A neutral vacant Co site (Va_Co) (site 2 of 5) in Co₁₀HfLa [Pmmm] (24-atom supercell) was studied in PBEsol+DMFT, where its largest lasting magnetic moment of any d shell in the paramagnetic regime equals 0.928 μ_B and its maximum instantaneous local moment of a d shell equals 1.661 μ_B.
Within DFT-PBEsol, TaCsAs₂O₈ [C2/m] is found to have a ΔH_f of -1.90 eV atom⁻¹.
Within DFT-PBEsol, Sc on the Hf site (Sc_Hf) in TiZr₃Hf₂N₆ [C2/m] (site fraction 1/6) is found to have a density of states N(E) averaged over approximately E_F ± 0.4 eV of 0.357 states/eV per atom.
A sheet of Hf2TiS5Se was studied in sX-LDA, where its conduction band minimum below the vacuum level equals 5.51 eV.
A (0 1 0) slab of Ce₄N₂Se₃ [C2/c] (9.9 Å thick film) was studied in DFT-PBEsol, where its density of states N(E) averaged over approximately E_F ± 0.2 eV equals 2.872 states/eV per atom, its spin polarization near E_F equals 89.14 % and its maximum spin magnetic moment on a single atom equals 0.730 μ_B.
A15 GaNb₃ was studied in rSCAN, where its ΔH_f equals -0.24 eV atom⁻¹.
In2Ga2PSb3 [Amm2] was studied in hybrid DFT (HSE06), where its calculated E_LUMO − E_HOMO equals 0.032 eV.
Sn₂ZrSe₆ [P3̄1c] was studied in hybrid DFT (HSE06) (remark: doubtful: it includes the strain energy of another functional's geometry), where its ΔH_f equals -0.69 eV atom⁻¹.
Within DFT (r2SCAN), scheelite VScO₄ is found to have a cell volume per atom of 10.4 Å3/atom. When VScO4 (I41/amd) is measured, the volume is 11.72 Å³/atom (diffraction).
Within PBEsol+D3, a neutral vacant Sb site (Va_Sb) in CuRb₂Cs₃Sb₂ [R3̄m] (32-atom supercell) is found to have a calculated largest E_g near the Fermi energy of 0.652 eV and a calculated E_LUMO − E_HOMO of 0.000 eV.
A neutral vacant O site (Va_O) (next to 1 Ga, 1 Sb and 1 Ta) in TaGa₂SbO₈ [Cmmm] (24-atom host supercell, chemical potentials taken from the elemental phases) was studied in DFT (LDA) (remark: doubtful: it includes the strain energy of another functional's geometry), where its defect formation enthalpy ΔH_f equals 3.96 eV.
Within HSEsol, the (100) surface of V2O3 [C2/m] (5.0 Å film) is found to have a work function φ of 4.48 eV. In the lab, V2O3 (R-3c) shows a work function of 4.9 eV (average for clean surface).